| compound | space group | system | method | volume [Å³/atom] | experiment |
|---|---|---|---|---|---|
| KZnCdBO3Cl2 | R3 | P = 0.5 GPa | DFT (PBEsol) | 21.6 | - |
| Mn3Co5Pd2 | P3m1 | - | DFT (PBEsol) | 11.2 | - |
| ordered CaHf0.5Ti0.5O3 | I4/m | - | r2SCAN meta-GGA | 12.0 | - |
| ordered Cd0.875Hg0.125Se0.125Te0.875 | Pmm2 | - | HSE06 hybrid DFT | 34.6 | - |
| Cs2Rh2NiS4 | Fmmm | - | DFT (PBEsol) | 24.5 | - |
| TiFe2Al | P4/mmm | ε_biax = -1.5% in the (100) plane | DFT (PBEsol) | 11.8 | - |
| Bi2SiN2O2 | P-3m1 | - | vdW-DF-C09 | 17.2 | - |
| Hf3Ta2N5 | C2/m | - | DFT (PBEsol) | 11.0 | - |
| Zr3PbC | Cmcm | ε_biax = +0.8% in the (010) plane | PET-OMat-S (machine-learned potential) | 19.7 | - |
| GeSi5 | P2/c | ε_biax = +1% in the (001) plane | GFN1-xTB (tight binding) | 22.6 | - |
| Ni6CoSi7 | P4/mmm | - | HSE06 hybrid DFT | 10.8 | - |
| ZnBiP | P3m1 | - | DFT-LDA | 20.6 | - |
| Nb2Mn3Al | P4/mmm | - | DFT (PBEsol) | 13.4 | - |
| Mo4Nb | I4/m | - | PET-OMat-S (machine-learned potential) | 16.2 | - |
| Mg2ZnGe2O7 | P-42_1m | - | rigid-ion Morse (force field) | 14.8 | - |
| PdSn4 | Ccce | uniaxial [100] strain of +1% | r2SCAN meta-GGA | 24.3 | unstrained PdSn4 (Ccce): volume 23.55 Å³/atom (diffraction) |
| Cr | Im-3m | +1% biaxial strain in the (001) plane | OFR2 | 11.2 | unstrained Cr (Im-3m): volume 11.99 Å³/atom (diffraction) |
| PdNi2AsTe | P2_1/m | - | DFT (PBEsol) | 16.2 | - |
| monogermane | I-43m | P = 1 GPa | DFT-LDA | 10.8 | - |
| La3BiSe2 | P-3m1 | +1.5% biaxial strain in the (0001) plane | r2SCAN meta-GGA | 31.5 | - |
| Cu2VCl6 | R3 | - | rev-vdW-DF2 | 21.1 | - |
| rock-salt CdTe | Fm-3m | +1.5% biaxial strain in the (110) plane | r2SCAN meta-GGA | 28.6 | unstrained CdTe (F-43m): volume 34.01 Å³/atom (diffraction) |
| Ni3Pd2Al | C2/m | - | PET-OMat-S (machine-learned potential) | 12.8 | - |
| Ca3Ti2O7 | Cmc21 | at 10 GPa | r2SCAN meta-GGA | 11.3 | - |
| rhombohedral indium(II) selenide | - | uniaxial [1-100] strain of +2% | rev-vdW-DF2 | 30.1 | - |
| TiAu2 | I4/mmm | - | MACE-MPA-0 (machine-learned potential) | 17.2 | volume 16.74 Å³/atom (diffraction) |
| ordered Li0.5Na0.5BiS2 | P2/m | - | PET-MAD-S 1.6 (machine-learned potential) | 22.8 | - |
| La2IrIn8 | P4/mmm | - | r2SCAN meta-GGA | 25.3 | volume 24.79 Å³/atom (293 K, diffraction) |
| ordered Mg0.25Cd0.25Zn0.25Hg0.25Te | Pmm2 | uniaxial [010] strain of -2% | DFT (PBEsol) | 32.1 | - |
| Cu2ZnTiSe4 | I-42m | - | DFT (PBEsol) | 21.5 | - |
| ScPtCuGa | F-43m | - | DFT (PBEsol) | 15.1 | - |
| AlB2 | P6/mmm | +1% uniaxial strain along [11-20] | HSE06 hybrid DFT | 8.5 | - |